Computed values

With PBEsol, we obtain for Al₆P₃As₂Sb (C2) (+3.6% shear strain between [010] and [001]) a computed energy band gap of 0.7 eV. Calculations on InTe (R3m) (+2.4% biaxial strain in the (0001) plane, other dimensions held) with HSE06@PBE (remark: doubtful: the gap is so narrow that the bands may be crossed or inverted) yield a computed energy band gap of 0.1 eV. When unstrained InTe (I4/mcm) is measured, the band gap is 0.22 eV (polycrystal, optical absorption). Calculations on Hg₅SSe₄ (R3m) (-2% uniaxial strain along [0001]) with r²SCAN yield a computed energy band gap of 0.0 eV. Calculations on KBiHf₂S₆ (P4/mmm) with r²SCAN yield a computed energy band gap of 0.5 eV. With PBEsol, we obtain for SnSi₅C₆ (P3m1) (at 4.5 GPa) a computed energy band gap of 0.6 eV. With HSE06@PBE, we obtain for GeSi₃O₈ (P321) (-2% biaxial strain in the (0001) plane) a computed energy band gap of 6.5 eV. With HSE06@PBE, we obtain for SnGeSi₄N₈ (R3m) a computed energy band gap of 3.4 eV. With SCAN, we obtain for Ta₂Si₃C₅ (P3m1) a computed energy band gap of 0.0 eV. Calculations on InTaCl₈ (P2) with HSE03 yield a computed energy band gap of 3.6 eV. With GW (G0W0 from PBE), we obtain for B2 NaCl a computed energy band gap of 6.7 eV. As measured, NaCl (Fm-3m) has a band gap of 8.9 eV. Calculations on an atomically thin sheet of Ge₂SSe (+2% biaxial strain in its plane) with LDA yield a computed energy band gap of 1.1 eV. With PBE, we obtain for Sc₂O₂Se (I4/mmm) a computed energy band gap of 1.2 eV.